{"formula": "B1 CsF", "case": "+3% biaxial strain in the (001) plane", "xc": "GGA-PBEsol", "crystallographic density D_x [g/cm^3]": 4.601, "mean NN distance [Å]": 2.925, "shortest F–X distance (X in the first shell) [Å]": 2.925, "distance from fluorine to the furthest atom in its first coordination sphere [Å]": 3.061, "lattice strain perpendicular to the (001) planes [%]": -1.599, "expt.": "unstrained CsF (Fm-3m): density 4.64 g/cm³ (single crystal)"}
{"formula": "cubic AlCdCuSc", "sg": "#216", "xc": "GGA-PBEsol", "crystallographic density D_x [g/cm^3]": 6.108, "mean NN distance [Å]": 2.797, "lattice parameter a [Å]": 6.460, "mean bond length between the Cu site and its 8 nearest neighbours [Å]": 2.797}
{"formula": "rhombohedral GaInSe2Te", "sg": "#160", "xc": "PBE+D3(BJ)", "crystallographic density D_x [g/cm^3]": 6.343, "mean NN distance [Å]": 2.725, "lattice parameter a [Å]": 3.973, "lattice parameter c [Å]": 27.00, "mean bond length between the In site and its 6 nearest neighbours [Å]": 2.799}
{"formula": "ZnCu", "sg": "P4mm", "xc": "GGA-PBEsol", "crystallographic density D_x [g/cm^3]": 8.689, "mean NN distance [Å]": 2.502, "lattice parameter a [Å]": 2.980, "lattice parameter c [Å]": 8.322, "mean distance between the Zn site and its first-shell neighbors [Å]": 2.661, "expt.": "ZnCu (zhanghengite, Pm-3m): density 8.32 g/cm³ (calculated from X-ray cell)"}
{"formula": "cubic NbZrPb2O6", "sg": "#225", "xc": "GGA-PBE", "crystallographic density D_x [g/cm^3]": 8.153, "mean NN distance [Å]": 2.212, "lattice parameter a [Å]": 8.271, "mean bond length between the Nb site and its 6 nearest neighbours [Å]": 2.023}
{"formula": "orthorhombic ZrHf2SiO8", "sg": "#38", "xc": "GGA-PBE", "crystallographic density D_x [g/cm^3]": 7.417, "mean NN distance [Å]": 1.918, "lattice parameter a [Å]": 3.718, "lattice parameter b [Å]": 6.567, "lattice parameter c [Å]": 11.08, "mean bond length between the Si site and its 4 nearest neighbours [Å]": 1.829}
{"formula": "wurtzite InP", "sg": "#186", "xc": "GGA-PBEsol", "crystallographic density D_x [g/cm^3]": 4.767, "mean NN distance [Å]": 2.544, "lattice parameter a [Å]": 4.150, "lattice parameter c [Å]": 6.810, "smallest separation between any indium atom and another atom [Å]": 2.544, "expt.": "InP (F-43m): density 4.79 g/cm³ (300 K); InP (P63mc): a = 4.142, c = 6.801 Å (nanostructure, X-ray diffraction)"}
{"formula": "CaCdC2O6", "sg": "R-3", "xc": "GGA-PBE", "crystallographic density D_x [g/cm^3]": 3.654, "mean NN distance [Å]": 1.512, "lattice parameter a [Å]": 5.037, "lattice parameter c [Å]": 16.91, "mean bond length between the Ca site and its 6 nearest neighbours [Å]": 2.379}
{"formula": "rhombohedral ZrSi6C5Ge2", "sg": "#160", "xc": "GGA-PBEsol", "crystallographic density D_x [g/cm^3]": 4.067, "mean NN distance [Å]": 2.050, "lattice parameter a [Å]": 3.131, "lattice parameter c [Å]": 67.12, "mean bond length between the Zr site and its 4 nearest neighbours [Å]": 2.129}
{"formula": "rhombohedral perovskite AlLaO3", "case": "at 2 GPa", "xc": "GGA-PBEsol", "crystallographic density D_x [g/cm^3]": 6.649, "mean NN distance [Å]": 2.010, "smallest separation between any aluminum atom and another atom [Å]": 1.892, "expt.": "AlLaO3 (rhombohedral perovskite, R-3c) at ambient pressure: density 6.51 g/cm³"}
{"formula": "monoclinic Pt2NbSe4Te2", "sg": "#12", "xc": "GGA-PBEsol", "crystallographic density D_x [g/cm^3]": 8.464, "mean NN distance [Å]": 2.580, "lattice parameter a [Å]": 6.740, "lattice parameter b [Å]": 10.99, "lattice parameter c [Å]": 5.603, "conventional unit cell angle β [deg]": 94.81}
{"formula": "β-Si3N4", "sg": "P63/m", "case": "started as P63/m", "xc": "GGA-PBEsol", "crystallographic density D_x [g/cm^3]": 3.179, "mean NN distance [Å]": 1.736, "lattice parameter a [Å]": 7.625, "lattice parameter c [Å]": 2.910, "smallest separation between any silicon atom and another atom [Å]": 1.733, "expt.": "density 3.2 g/cm³ (β, whisker), a = 7.607, c = 2.911 Å"}
{"formula": "tetragonal Ru2BiScO6", "sg": "#123", "xc": "GGA-PBEsol", "crystallographic density D_x [g/cm^3]": 7.830, "mean NN distance [Å]": 2.071, "lattice parameter a [Å]": 5.676, "lattice parameter c [Å]": 3.634, "mean bond length between the Ru site and its 6 nearest neighbours [Å]": 1.966}
{"formula": "zinc-blende FeN", "sg": "F-43m", "case": "+0.5% biaxial strain in the (001) plane", "xc": "GGA-PBE", "crystallographic density D_x [g/cm^3]": 6.097, "mean NN distance [Å]": 1.835, "shortest Fe–X distance (X in the first shell) [Å]": 1.835, "distance from iron to the furthest atom in its first coordination sphere [Å]": 1.835, "lattice strain perpendicular to the (001) planes [%]": -0.705}
{"formula": "ilmenite NbLiO3", "xc": "GGA-PBE", "crystallographic density D_x [g/cm^3]": 4.278, "mean NN distance [Å]": 1.948, "lattice parameter a [Å]": 5.245, "lattice parameter c [Å]": 14.45, "smallest separation between any niobium atom and another atom [Å]": 1.893, "expt.": "a = 5.212, c = 14.356 Å (diffraction); NbLiO3 (trigonal 3m, R3c): density 4.64 g/cm³ (single crystal)"}
{"formula": "SnO", "sg": "F-43m", "xc": "GGA-PBEsol", "crystallographic density D_x [g/cm^3]": 5.754, "mean NN distance [Å]": 2.328, "lattice parameter a [Å]": 5.377, "mean bond length between the Sn site and its 4 nearest neighbours [Å]": 2.328, "expt.": "SnO (tetragonal, P4/nmm): density 6.45 g/cm³ (298 K)"}
{"formula": "cubic In", "sg": "#225", "xc": "GGA-PBE", "crystallographic density D_x [g/cm^3]": 6.921, "mean NN distance [Å]": 3.390, "lattice parameter a [Å]": 4.794, "mean bond length between the In site and its 12 nearest neighbours [Å]": 3.390, "expt.": "In (face-centred tetragonal, I4/mmm): density 7.31 g/cm³ (293 K)"}
{"formula": "rhombohedral Sc3InO6", "sg": "#146", "xc": "GGA-PBEsol", "crystallographic density D_x [g/cm^3]": 4.829, "mean NN distance [Å]": 2.067, "lattice parameter a [Å]": 5.364, "lattice parameter c [Å]": 14.31, "mean bond length between the Sc site and its 6 nearest neighbours [Å]": 2.125}
{"formula": "NaMg", "sg": "Pmmn", "xc": "GGA-PBEsol", "crystallographic density D_x [g/cm^3]": 1.447, "mean NN distance [Å]": 3.263, "lattice parameter a [Å]": 3.263, "lattice parameter b [Å]": 5.361, "lattice parameter c [Å]": 6.207, "mean bond length between the Mg site and its 12 nearest neighbours [Å]": 3.364}
{"formula": "cubic InCuNi2", "sg": "#216", "xc": "r2SCAN meta-GGA", "crystallographic density D_x [g/cm^3]": 9.428, "mean NN distance [Å]": 2.567, "lattice parameter a [Å]": 5.928, "mean bond length between the In site and its 8 nearest neighbours [Å]": 2.567}
{"formula": "orthorhombic Al2In4Sb3As3", "sg": "#25", "xc": "GGA-PBEsol", "crystallographic density D_x [g/cm^3]": 5.186, "mean NN distance [Å]": 2.633, "lattice parameter a [Å]": 4.354, "lattice parameter b [Å]": 4.389, "lattice parameter c [Å]": 18.49, "mean bond length between the Sb site and its 4 nearest neighbours [Å]": 2.741}
{"formula": "hexagonal BiPd2As", "sg": "#187", "xc": "GGA-PBE", "crystallographic density D_x [g/cm^3]": 9.997, "mean NN distance [Å]": 2.717, "lattice parameter a [Å]": 4.007, "lattice parameter c [Å]": 5.936, "mean bond length between the As site and its 6 nearest neighbours [Å]": 2.683}
{"formula": "WReS2Se2", "sg": "P3m1", "xc": "PBE+D3(BJ)", "crystallographic density D_x [g/cm^3]": 9.033, "mean NN distance [Å]": 2.456, "lattice parameter a [Å]": 3.170, "lattice parameter c [Å]": 25.01, "mean bond length between the W site and its 6 nearest neighbours [Å]": 2.439}
{"formula": "rhombohedral SO3", "sg": "#167", "xc": "GGA-PBE", "crystallographic density D_x [g/cm^3]": 4.104, "mean NN distance [Å]": 1.699, "lattice parameter a [Å]": 4.421, "lattice parameter c [Å]": 11.48, "mean bond length between the S site and its 6 nearest neighbours [Å]": 1.699, "expt.": "SO3 (gamma, Pna21): density 2290 kg/m³ (263 K)"}
{"formula": "BaSrZrHfO6", "sg": "F-43m", "xc": "r2SCAN meta-GGA", "crystallographic density D_x [g/cm^3]": 6.825, "mean NN distance [Å]": 2.244, "lattice parameter a [Å]": 8.315, "mean bond length between the Hf site and its 6 nearest neighbours [Å]": 2.067}
{"formula": "rhombohedral LiAgCl2", "sg": "#166", "xc": "GGA-PBEsol", "crystallographic density D_x [g/cm^3]": 4.157, "mean NN distance [Å]": 2.613, "lattice parameter a [Å]": 3.729, "lattice parameter c [Å]": 18.48, "mean bond length between the Li site and its 6 nearest neighbours [Å]": 2.577}
{"formula": "cubic ordered Mg0.75Zn0.25O", "sg": "#221", "case": "+1% uniaxial strain along [110]", "xc": "GGA-PBE", "crystallographic density D_x [g/cm^3]": 4.282, "mean NN distance [Å]": 2.128, "shortest Zn–X distance (X in the first shell) [Å]": 2.128, "distance from zinc to the furthest atom in its first coordination sphere [Å]": 2.147, "average strain perpendicular to the loading direction [%]": -0.215}
{"formula": "monoclinic PtCoFe2", "sg": "#10", "xc": "GGA-PBE", "crystallographic density D_x [g/cm^3]": 11.84, "mean NN distance [Å]": 2.618, "lattice parameter a [Å]": 4.512, "lattice parameter b [Å]": 2.658, "lattice parameter c [Å]": 4.527, "conventional unit cell angle β [deg]": 109.2}
{"formula": "M-type TaYO4", "xc": "GGA-PBE", "crystallographic density D_x [g/cm^3]": 7.367, "mean NN distance [Å]": 1.971, "lattice parameter a [Å]": 7.036, "lattice parameter b [Å]": 11.08, "lattice parameter c [Å]": 5.094, "conventional unit cell angle β [deg]": 130.7, "expt.": "b = 10.922 Å (powder X-ray diffraction, on the paper's own axes); TaYO4 (phase not stated): density 7.5 g/cm³ (Nb-activated phosphor)"}
{"formula": "chalcopyrite LiInSe2", "sg": "I-42d", "xc": "GGA-PBEsol", "crystallographic density D_x [g/cm^3]": 4.504, "mean NN distance [Å]": 2.543, "lattice parameter a [Å]": 5.944, "mean bond length between the Li site and its 4 nearest neighbours [Å]": 2.526, "expt.": "a = 5.807, c = 11.81 Å (powder); LiInSe2 (orthorhombic, Pna21): density 4.47 g/cm³"}
{"formula": "rhombohedral ordered Ga0.2Sc0.8N", "sg": "#160", "xc": "GGA-PBE", "crystallographic density D_x [g/cm^3]": 3.779, "mean NN distance [Å]": 2.068, "lattice parameter a [Å]": 3.409, "lattice parameter c [Å]": 41.85, "mean bond length between the Sc site and its 4 nearest neighbours [Å]": 2.102}
{"formula": "trigonal Sn4TaS10", "sg": "#164", "xc": "rVV10", "crystallographic density D_x [g/cm^3]": 4.726, "mean NN distance [Å]": 2.594, "lattice parameter a [Å]": 3.674, "lattice parameter c [Å]": 29.35, "mean bond length between the Ta site and its 6 nearest neighbours [Å]": 2.552}